DFT results

compound & symmetry & system & functional & remark & result & experiment \\
\hline
hexagonal ordered NiS$_{0.5}$Se$_{0.5}$ & P-6m2 & - & PET-OMat-S (machine-learned potential) & - & C$_{44}$ 7.70 GPa & - \\
tetragonal ferrous telluride & P4/nmm & 2D sheet, 4-layer-thick film & PBE+D3(BJ) & - & E$_{vac}$ − E$_F$ 4.3 eV & FeTe (P4/nmm): work function 4.43 eV (film, 10 layers, (001) face, UPS) \\
rhombohedral ordered Sc$_{0.8}$Al$_{0.2}$N & R-3m & N-site C (site 3 of 3), 1 of 20 replaced & SevenNet-0+D3(BJ) (machine-learned potential) & - & substitution energy E$_{sub}$ 3.8 eV & - \\
orthorhombic ordered NiGe$_{0.5}$Si$_{0.5}$(010) surface & Pmc2$_1$ & film thickness 5.6 Å & PBEsol & - & calculated band gap 0.0 eV & - \\
orthorhombic Sr$_3$CaAs$_2$H$_2$ & Fmmm & - & MACE-MPA-0 (machine-learned potential) & - & VRH shear modulus G 24.94 GPa; Hill-averaged Young's modulus 61.62 GPa; maximum phonon frequency at Γ (simulation cell) 985.9 cm^-1; formation energy referenced to the P4/mmm phases of Sr$_2$AsH and Ca$_2$AsH 16.65 meV/atom & - \\
rhombohedral BiSbSeTe$_2$ & R3m & - & PBE+D3(BJ) & - & min. optical phonon freq. at Γ (imag. as negative) 44.90 cm^-1 & - \\
half-Heusler NiMnSb & F-43m & (110) surface, 4.1 Å film & PBEsol & - & net spin moment 1.3 μB/atom & - \\
orthorhombic SnSiGe$_2$O$_8$ & Pmmm & - & MACE-MPA-0 (machine-learned potential) & - & VRH shear modulus G 119.5 GPa; Hill-averaged Young's modulus 300.6 GPa; maximum phonon frequency at Γ (simulation cell) 853.2 cm^-1; formation energy referenced to the Pmmm phases of SnSi$_3$O$_8$ and SnGe$_3$O$_8$ 31.19 meV/atom & - \\
CaZrS3 & Pnma & (010) surface, 5.5 Å film & PET-OMat-S+D3(BJ) (machine-learned potential) & - & surface energy 1.1 J/m^2 & - \\
hexagonal boron monophosphide (BP) & P6$_3$/mmc & neutral vacancy on the P sublattice, 48 atoms per supercell & LAK & doubtful: the moment doesn't fit the electron count, so bands are partly filled on this k-mesh & total spin magnetic moment of the cell 0.852 μ_B; highest spin moment of any atom 0.081 μ_B & - \\
rhombohedral ordered Mg$_{0.5}$Hg$_{0.5}$S & R3m & - & PBEsol & - & cell volume per atom 24 Å^3/atom & - \\
rock-salt SnTe & Fm-3m & (110) surface, 11.3 Å film & LDA & doubtful: it includes the strain energy of another functional's geometry & surface energy 0.5 J/m^2 & - \\
NbAs2 & C2/m & (100) surface, 8.1 Å film & PBEsol & - & E$_{vac}$ − E$_F$ 4.6 eV & - \\
orthorhombic CdMgZn$_2$O$_4$ & Amm2 & - & r2SCAN & doubtful: it includes the strain energy of another functional's geometry & formation energy referenced to the Amm2 phases of CdZn$_3$O$_4$ and CdMg$_3$O$_4$ -2.753 meV/atom & - \\
trigonal Ta$_2$VC$_3$ & P-3m1 & - & PBE & - & unit cell dimension a 3.115 Å; lattice parameter c 7.530 Å & - \\
monoclinic ordered Hf$_{0.125}$Ti$_{0.875}$Si & Pm & neutral vacancy on the Si sublattice (site 1 of 8), 32-atom cell, μ$_i$ = μ$_i$(pure element) & PBE & - & defect formation enthalpy ΔH$_f$ 2.6 eV & - \\
molybdenum digermanide (MoGe$_2$) & - & (001)-oriented film, thickness ~12 Å, As replacing the outermost Ge atoms & PBEsol+SOC & - & E$_{vac}$ − E$_F$ 4.8 eV & - \\
trigonal ordered WSe$_{0.25}$Te$_{1.75}$ & P3m1 & - & rVV10 & - & unit cell dimension a 3.564 Å; lattice parameter c 28.28 Å & - \\
rhombohedral Zr$_3$CN & R3c & neutral vacancy on the N sublattice, 30 atoms per supercell & SCAN & - & near-Fermi-level density of states (DOS, window half-width ≈ 0.4 eV) 0.595 states/eV per atom & - \\
orthorhombic CrTiZrN$_3$ & Imm2 & - & PBE & - & net spin moment 0.4 μB/atom & - \\
trigonal TaWMoP$_3$(11-20) surface & P3m1 & film thickness 8.1 Å & PBEsol & - & E$_{vac}$ − E$_F$ 4.5 eV & - \\
orthorhombic ordered W$_{0.5}$Mo$_{0.5}$Se$_2$ & Pmma & 2D sheet, 2-layer-thick film & HSE06@PBE & - & calculated direct band gap 1.754 eV & bulk W0.5Mo0.5Se2 (alloy, P63/mmc): smallest direct gap 1.56 eV (optical absorption at room temperature) \\
Sb4S3Te3 & P-1 & neutral Te vacancy (3-fold site), 30-atom cell & HSE06 & - & calculated max. energy gap near E$_F$ 0.460 eV; calculated energy gap between occupied and unoccupied states 0.460 eV & - \\
monoclinic Sn$_2$PtS$_2$Se$_4$ & Cm & 2D sheet, 1 layer thick & rev-vdW-DF2 & - & electron affinity χ 4.9 eV & - \\
TiGeCSi & P3m1 & - & MACE-MPA-0 (machine-learned potential) & doubtful: it relaxed to a cell whose proportions differ from the given one's by over 8%; without LO-TO splitting & highest-frequency Γ mode without LO–TO splitting 735 cm^-1 & - \\
stannite-type copper zinc tin selenide & - & Cu-site Pb, 1 of 8 replaced & PBEsol & - & substitution energy E$_{sub}$ 1.1 eV & - \\
alpha-cristobalite silicon(IV) oxide(001) surface & P4$_1$2$_1$2 & film thickness 7.0 Å & r2SCAN+D3(BJ) & - & electron affinity χ 4.3 eV & SiO2 (phase not stated): electron affinity 0.9 eV \\
orthorhombic barium metatitanate (BaTiO$_3$) & Amm2 & neutral H at an interstitial site, 30-atom cell, μ$_i$ = μ$_i$(pure element) & MACE-MPA-0 (machine-learned potential) & - & defect formation enthalpy ΔH$_f$ 0.3 eV & - \\
Li₂AuAlAs₂ & #160 & Cd_Li center (10-fold site), 12.5% Cd-doped & LDA+SOC & - & near-Fermi-level density of states (DOS, window half-width ≈ 0.4 eV) 0.173 states/eV per atom & - \\
monoclinic ordered Zr$_{0.5}$Ti$_{0.5}$S$_2$ & P2$_1$/m & neutral vacancy on the S sublattice (next to 1 Ti and 2 Zr), 24-atom cell, μ$_i$ = μ$_i$(pure element) & LDA & doubtful: it includes the strain energy of another functional's geometry & defect formation enthalpy ΔH$_f$ 2.8 eV & - \\
trigonal ordered Ga$_{0.5}$Al$_{0.5}$Te & P3m1 & 2D sheet, 2-layer-thick film & HSE06@PBE & doubtful & electron affinity χ 3.3 eV & - \\
monoclinic Al$_2$B$_4$N$_3$P$_3$ & Cm & - & PBEsol & - & unit cell dimension a 14.23 Å; b 2.874 Å; lattice parameter c 8.826 Å; mass density 2.491 g/cm^3; mean nearest-neighbour distance 1.642 Å; β (conventional cell) 120.9 deg & - \\